With r²SCAN, we obtain for hexagonal Y5MgAl3 in P63/mcm, hexagonal a V/N of 26 Å3/atom.
Calculations on α-GaPO4 in P3121 with HSE06 yield a V/N of 13 Å3/atom. In the lab, it shows a volume of 12.74 Å³/atom (293 K, diffraction).
With r2SCAN+rVV10, we obtain for Zn2AsN3 in Cmc21 a V/N of 11 Å3/atom.
With r2SCAN+rVV10, we obtain for rhombohedral CaSb2Te4 in R-3m, rhombohedral a V/N of 33 Å3/atom.
Calculations on monoclinic Gd2W4O15 in P21/c, monoclinic with r²SCAN yield a V/N of 16 Å3/atom.
Calculations on monoclinic Rb8Li8Mg7RuO16 in Cm, monoclinic with r²SCAN yield a V/N of 14 Å3/atom.
Calculations on monoclinic La5Te7 in C2/m, monoclinic with r2SCAN+rVV10 yield a V/N of 37 Å3/atom.
With r2SCAN0, we obtain for rhombohedral Ba24Sr7PbO32 in R3m, rhombohedral a V/N of 20 Å3/atom.
Calculations on rhombohedral Mg3TeO6 in R3, rhombohedral with r²SCAN yield a V/N of 11 Å3/atom.
With r²SCAN, we obtain for Ruddlesden–Popper Sr3Ti2O7 in I4/mmm a V/N of 13 Å3/atom. When it is measured, the volume is 12.92 Å³/atom (diffraction).
With r²SCAN, we obtain for tetragonal TmCuAs2 in P4/nmm, tetragonal a V/N of 18 Å3/atom. In experiments on TmCuAs2 (P4/nmm), the volume is 18.15 Å³/atom (295 K, diffraction).
Calculations on orthorhombic YInO3 in Ibca, orthorhombic with HSE06 yield a V/N of 14 Å3/atom. In experiments on YInO3 (P63cm), the volume is 13.86 Å³/atom (diffraction).
With r²SCAN, we obtain for orthorhombic Sr2Au3As in Fmmm, orthorhombic a V/N of 25 Å3/atom.
With r²SCAN, we obtain for triclinic Ca7Ir16VO48 in P1, triclinic a V/N of 12 Å3/atom.
Calculations on tetragonal CaFe2P2 in I4/mmm, tetragonal (no spin) with r2SCAN+rVV10 yield a V/N of 14 Å3/atom. As measured, CaFe2P2 (I4/mmm) has a volume of 14.84 Å³/atom (diffraction).
Calculations on tetragonal Th2Ge in I4/mcm, tetragonal with r²SCAN yield a V/N of 28 Å3/atom.
With r²SCAN, we obtain for gamma-Zn3(PO4)2 in P21/c a V/N of 12 Å3/atom. When Zn3(PO4)2 (C2/c) is measured, the volume is 12.80 Å³/atom (diffraction).
Calculations on YTi15S32 in R-3m with r2SCANh yield a V/N of 20 Å3/atom.
Calculations on wurtzite AlAs with r2SCAN+rVV10 yield a V/N of 23 Å3/atom. When AlAs (F-43m) is measured, the volume is 22.67 Å³/atom (diffraction).
With r2SCAN+rVV10, we obtain for tetragonal TaMoN in P4/nmm, tetragonal a V/N of 12 Å3/atom. When TaMoN (P4/nmm) is measured, the volume is 12.34 Å³/atom (diffraction).
Calculations on anti-bixbyite Zn3N2 with r²SCAN yield a V/N of 11 Å3/atom.
Calculations on orthorhombic Ag2GeS3 in Cmc21, orthorhombic with HSE06 yield a V/N of 23 Å3/atom. As measured, Ag2GeS3 (Cmc21) has a volume of 22.06 Å³/atom (diffraction).
With r²SCAN, we obtain for Nb2CP MAX phase a V/N of 14 Å3/atom.
Calculations on tetragonal AgZn2AlS4 in I-42m, tetragonal with r²SCAN yield a V/N of 20 Å3/atom.